DFT results

[DFT (PBE)] ScRe5Sn2C2 in I4/mmm, #139: formation energy = 0.3 eV/atom
[optB88-vdW] MoTeSe in P3m1, #156: formation energy = -0.2 eV/atom
[SevenNet-l3i5 (machine-learned potential)] CdSnH3F3 in Pmmm, #47: formation energy = -0.9 eV/atom
[DFT-LDA] BaCaHf2O6 in P4/mmm, #123: formation energy = -3.9 eV/atom
[DFT (PBEsol)] hexagonal hafnium diboride: formation energy = -1.1 eV/atom; vs expt.: formation enthalpy -319.6 kJ/mol (298 K, vapour pressure)
[DFT-LDA] GaB2As2P in Amm2 (remark: doubtful: it includes the strain energy of another functional's geometry): formation energy = 0.4 eV/atom
[PBE+D4] Ag3IBr2 in P-3m1, #164: formation energy = -0.4 eV/atom
[DFT (PBE)] Ni3CuAl2 in P-6m2, #187: formation energy = -0.4 eV/atom